Simulation summary

monoclinic Pd8Zn2Sb (space group C2/m) / DFT-PBEsol / average volume per atom 14.8 Å3/atom
tetragonal AgInS2 / DFT-r2SCAN / calculated minimum direct energy gap 0.810 eV; vs measured: band gap 1.9 eV (chalcopyrite)
tetragonal CS2 (space group P4_2/mnm) / rVV10 / frequency of the lowest Γ-point optical mode (negative values denote imaginary frequencies) 60.05 cm^-1
Cs2GeClBr3 (space group Immm), -3% biaxial strain in the (001) plane, other dimensions held / DFT-PBEsol / conduction-band effective mass 0.13 m_0
monoclinic BaGd2Se3 (space group C2/m) / DFT-HSE06 / calculated band gap 0.00 eV
rhombohedral Co4NiCu3 (space group R-3m), pressure: 7.5 GPa / PBEsol+DMFT / largest paramagnetic-state d-shell local moment at long times 0.852 μ_B / largest instantaneous d-shell moment m_inst 1.598 μ_B / ratio of the quasiparticle effective mass to the band mass 2.279
rhombohedral Hf2MnFe3 (space group R-3m) / PET-OMat-S (machine-learned potential) / frequency of the lowest Γ-point optical mode (negative values denote imaginary frequencies) 129.7 cm^-1
tetragonal Y2AuPd3 (space group P4mm) / DFT-r2SCAN / enthalpy of formation -0.85 eV per atom
orthorhombic BaTiO3 (space group Amm2), +5.4% shear deformation between [001] and [010] / GLLB-SC / conduction-band effective mass 0.88 m_0; vs measured: unstrained BaTiO3 (P4mm): electron mass 6.5 m_e
trigonal WCl6 (space group P-31m) / r2SCAN+rVV10 / ρ_calc 3.757 g/cm3 / ⟨dNN⟩ 2.293 Å / a-axis lattice constant 6.025 Å / unit cell dimension c 5.576 Å / ⟨dNN⟩ (W site, 6-fold coordination) 2.293 Å; vs measured: WCl6 (hexagonal): density 3.52 g/cm³ (given as specific gravity)
cubic SrC6 (space group Pm-3m) / optB88-vdW / average volume per atom 11.7 Å3/atom
B2 NiO / N12-SX (remark: not the ground state) / magnetic moment 1.00 Bohr magnetons per atom
monoclinic V2Cr2C3 (space group C2/m) / SCAN / calculated band gap 0.00 eV
C5H8F4N2O (space group C2/c), at 1.5 GPa / HSE06+D3(BJ) / calculated band gap 6.39 eV
trigonal InSnCrCl6 (space group P3), +4.5% shear deformation between [1-100] and [11-20] / TASK / maximum local spin moment 2.957 μ_B
CdZnSSe (space group P63mc), on the lattice of MgZnSSe / DFT-HSE06 / calculated band gap 2.49 eV; vs measured: Cd0.5Zn0.5S0.5Se0.5 (wurtzite, P63mc): band gap 2.43 eV (film, 300 K, optical transmission)
trigonal Ta3NbW2C3 (space group P3m1), P3m1-ordered, unlike-pair fraction 0% / r2SCAN+SOC / density of states within about 0.4 eV of the Fermi energy 0.336 states/eV per atom
CuSiO3 (space group R-3) / PBEsol+SOC / magnetic moment 0.20 Bohr magnetons per atom
rhombohedral Zr7Cr6 (space group R-3m) / DFT-PBEsol / calculated band gap 0.00 eV
monoclinic Na4In4Po3Te (space group Cm) / DFT-r2SCAN / ρ_calc 5.418 g/cm3 / ⟨dNN⟩ 3.035 Å / a-axis lattice constant 8.646 Å / cell parameter along the b axis 10.28 Å / unit cell dimension c 9.263 Å / conventional-cell β 103.6 degrees
Mn3Pt (space group Pm-3m) / rMS-RPBEl (remark: not the ground state; doubtful) / average volume per atom 12.1 Å3/atom
trigonal K2Ta2Se3S (space group P3m1) / PET-OMat-S (machine-learned potential) / average volume per atom 22.3 Å3/atom
orthorhombic TaW3S4Se4 (space group Imm2) / r2SCAN+D3(BJ) / average volume per atom 19.6 Å3/atom
monoclinic Sc2OIBr (space group C2/m), with the lattice vectors of Y2OIBr / r2SCAN+D3(BJ) / ⟨dNN⟩ 2.385 Å / Sc-site bond distance averaged over the first neighbor shell 2.162 Å